When RbCr2Te4 (space group No. 166) is calculated with r2SCAN+D4, the site magnetic moment (max.) is 3.20 μB, the magnetisation μ0M is 0.00 T, the absolute DOS spin polarization at EF is 0.00 % and the energy gain of the FM state over the most stable alternative spin configuration is -13 meV per magnetic atom.

When Ta7CuC8 (space group No. 225) is calculated with r²SCAN, the magnetization M is 0.00 μB/atom.

We ran r2SCAN+rVV10 on Th3Sb2F6 (space group P-62m) and found that its magnetization M is 0.00 μB/atom.

We ran HSE06+D3 on GeSi9 (space group No. 160) and found that its theoretical band gap is 1.02 eV.

We ran r²SCAN on UZrC2 (space group No. 123) and found that its formation energy is -0.60 eV/atom.

When GdBS3 (space group No. 33) is calculated with an estimate of Ce³⁺'s light (PBEsol ΔSCF and a learned potential's force constants), the estimated Stokes shift of the Ce³⁺ emission is 0.53 eV and the predicted full width at half maximum of each of the two Ce³⁺ emission sub-bands at 300 K is 282 meV.

When zincblende gallium(III) arsenide is calculated with r2SCAN with spin-orbit coupling, the valley splitting energy at the top of the valence band with the r2SCAN meta-GGA is 0.000 meV.

When Zr2SnO5 (space group No. 2) is calculated with r²SCAN, the magnetization M is 0.00 μB/atom.